compound  space group  theory  result  measured
tetragonal KPbNbTcO6  P4mm  r²SCAN+rVV10  net magnetic moment μ 0.00 μB/atom  -
wurtzite MnTe  -  r²SCAN+rVV10  maximum local moment m_max 4.34 μB; magnetisation μ0M 0.00 T; energy of the lowest non-ferromagnetic order relative to the ferromagnetic state -100 meV per magnetic atom  MnTe (hexagonal NiAs type, P63/mmc): ordered moment 4.8 μB (for Mn, neutron diffraction)
monoclinic YO(OH)  Pm  r²SCAN+rVV10  lightest principal electron mass 0.42 m0; heaviest principal electron mass 0.58 m0; electron density-of-states effective mass 0.49 m0; splitting between the lowest and next conduction bands at the conduction band minimum 0.53 eV; minimum energy separation to the next conduction band for states near the CBM 0.43 eV; lowest hole effective mass in any crystal direction 0.93 m0  -
orthorhombic KCuPdO2  Imma  r²SCAN  density 4.77 g/cc; ΔE vs. competing phases 27 meV per atom  -
As5O6F3  R3  GGA-PBE  net magnetic moment μ 0.00 μB/atom  -
monoclinic MnAs2  C2/m  r²SCAN  E_form -0.09 eV per atom  -
Ti2AgAl  P4/mmm  r²SCAN  atomic volume 16.6 A^3/atom  -
Ho2Ir7  R-3m  GGA-PBE  B0 222 GPa  -